CuSe3Br [Pmna] by B3LYP → stiffness matrix element C33 31.0 GPa, stiffness matrix element C44 10.0 GPa, stiffness matrix element C66 3.4 GPa
Ca4GdO(BO3)3 [Cm] by AM05 → stiffness matrix element C33 158 GPa, stiffness matrix element C44 29.2 GPa, stiffness matrix element C66 49.3 GPa
YAP (YAlO₃) by r²SCAN0 → stiffness matrix element C33 412 GPa, stiffness matrix element C44 157 GPa, stiffness matrix element C66 181 GPa
rock-salt CaO [Fm-3m] by revPBE+D3 → stiffness matrix element C33 227 GPa, stiffness matrix element C44 74.0 GPa, stiffness matrix element C66 74.0 GPa; vs lab value: C44 81 GPa (NaCl type, single crystal, 298 K)
Ti₃AlC₂ [P6₃/mmc, hexagonal] by GGA-PBEsol → stiffness matrix element C33 310 GPa, stiffness matrix element C44 126 GPa, stiffness matrix element C66 147 GPa
NaTl-type LiIn by r²SCANh → stiffness matrix element C33 54.2 GPa, stiffness matrix element C44 42.0 GPa, stiffness matrix element C66 42.0 GPa; vs lab value: C44 26.66 GPa (single crystal, 293 K, ultrasonic)
Ta₄AlC₃ MAX phase by r²SCAN+D4 → stiffness matrix element C33 398 GPa, stiffness matrix element C44 186 GPa, stiffness matrix element C66 152 GPa
crocoite (PbCrO₄) by GGA-PBEsol → stiffness matrix element C33 66.9 GPa, stiffness matrix element C44 25.9 GPa, stiffness matrix element C66 17.4 GPa
wurtzite ZnS by PBE0 → stiffness matrix element C33 145 GPa, stiffness matrix element C44 29.3 GPa, stiffness matrix element C66 33.8 GPa; vs lab value: C33 138 GPa (single crystal, ultrasonic), C44 28.6 GPa, C66 32.4 GPa
LaB₆ [Pm3̄m, cubic] by r²SCAN+rVV10 → stiffness matrix element C33 498 GPa, stiffness matrix element C44 99.1 GPa, stiffness matrix element C66 99.1 GPa; vs lab value: C44 90.1 GPa (single crystal, 300 K, sound velocity)
cubic TlMnCl₃ by RPBE → stiffness matrix element C33 42.3 GPa, stiffness matrix element C44 14.3 GPa, stiffness matrix element C66 14.3 GPa
alpha-BeH2 [Ibam] by AM05 → stiffness matrix element C33 89.5 GPa, stiffness matrix element C44 32.5 GPa, stiffness matrix element C66 24.7 GPa
CuH [P6₃mc, hexagonal] by revTPSS → stiffness matrix element C33 169 GPa, stiffness matrix element C44 32.7 GPa, stiffness matrix element C66 30.5 GPa
half-Heusler ErPdBi by r²SCAN+D4 → stiffness matrix element C33 146 GPa, stiffness matrix element C44 46.6 GPa, stiffness matrix element C66 46.6 GPa
fcc Al by optB88-vdW → stiffness matrix element C33 98.7 GPa, stiffness matrix element C44 23.0 GPa, stiffness matrix element C66 23.0 GPa; vs lab value: C44 28 GPa (fcc)
half-Heusler HfCoSb [F4̄3m, cubic] by PBE+D3 → stiffness matrix element C33 296 GPa, stiffness matrix element C44 79.2 GPa, stiffness matrix element C66 79.2 GPa
tetragonal WSi₂ [I4/mmm, tetragonal] by HSE → stiffness matrix element C33 599 GPa, stiffness matrix element C44 228 GPa, stiffness matrix element C66 223 GPa; vs lab value: C33 552.3 GPa, C44 211.6 GPa, C66 217.5 GPa
otavite (CdCO₃) [R3̄c, rhombohedral] by B3LYP → stiffness matrix element C33 101 GPa, stiffness matrix element C44 31.7 GPa, stiffness matrix element C66 43.9 GPa
Cs₂CuCl₄ [Pnma, orthorhombic] by r²SCAN → stiffness matrix element C33 24.6 GPa, stiffness matrix element C44 1.5 GPa, stiffness matrix element C66 3.8 GPa
spinel-type K₂Cd(CN)₄ by revPBE+D3 → stiffness matrix element C33 18.7 GPa, stiffness matrix element C44 2.0 GPa, stiffness matrix element C66 2.0 GPa
zinc-blende AlSb by LDA → stiffness matrix element C33 84.4 GPa, stiffness matrix element C44 38.8 GPa, stiffness matrix element C66 38.8 GPa; vs lab value: C44 41.55 GPa (sphalerite, 300 K, ultrasonic wave propagation)
c-BP by rVV10 → stiffness matrix element C33 337 GPa, stiffness matrix element C44 184 GPa, stiffness matrix element C66 184 GPa; vs lab value: C44 160 GPa (zincblende, 298 K, Brillouin scattering)
Be₂SiO₄ [R3̄, rhombohedral] by rev-vdW-DF2 → stiffness matrix element C33 379 GPa, stiffness matrix element C44 84.1 GPa, stiffness matrix element C66 88.4 GPa; vs lab value: C33 391 GPa, C44 91.4 GPa
YbAs [Fm3̄m, cubic] by vdW-DF2 → stiffness matrix element C33 116 GPa, stiffness matrix element C44 16.7 GPa, stiffness matrix element C66 16.7 GPa; vs lab value: C44 47 GPa (NaCl structure, single crystal, Brillouin scattering)
2H-SnS₂ [P3̄m1, trigonal] by r²SCAN+rVV10 → stiffness matrix element C33 28.3 GPa, stiffness matrix element C44 9.1 GPa, stiffness matrix element C66 49.8 GPa; vs lab value: C33 39 GPa (2H (also labelled 1T), trigonal berndtite, single crystal, 295 K, rho*v_L^2 from time-domain Brillouin scattering velocity)
orthorhombic CrAs by BEEF-vdW → stiffness matrix element C33 125 GPa, stiffness matrix element C44 44.7 GPa, stiffness matrix element C66 94.3 GPa
B1 ZrC by MS2 → stiffness matrix element C33 494 GPa, stiffness matrix element C44 161 GPa, stiffness matrix element C66 161 GPa; vs lab value: C44 159 GPa (rock salt, single crystal)
CdSiP2 [I-42d] by GGA-PBE → stiffness matrix element C33 100 GPa, stiffness matrix element C44 52.9 GPa, stiffness matrix element C66 49.8 GPa
BGO (Bi₄Ge₃O₁₂) by HSE → stiffness matrix element C33 109 GPa, stiffness matrix element C44 43.1 GPa, stiffness matrix element C66 43.1 GPa; vs lab value: C44 43.6 GPa (single crystal, 298 K)
scheelite-type PbWO₄ by revTPSS → stiffness matrix element C33 91.8 GPa, stiffness matrix element C44 23.2 GPa, stiffness matrix element C66 39.0 GPa
rock-salt EuTe [Fm3̄m, cubic] by rev-vdW-DF2 → stiffness matrix element C33 104 GPa, stiffness matrix element C44 15.6 GPa, stiffness matrix element C66 15.6 GPa; vs lab value: C44 16.3 GPa (single crystal, 77.6 K, ultrasonic velocities)
GdFe3(BO3)4 [R32] by r²SCAN+D4 → stiffness matrix element C33 215 GPa, stiffness matrix element C44 48.8 GPa, stiffness matrix element C66 71.7 GPa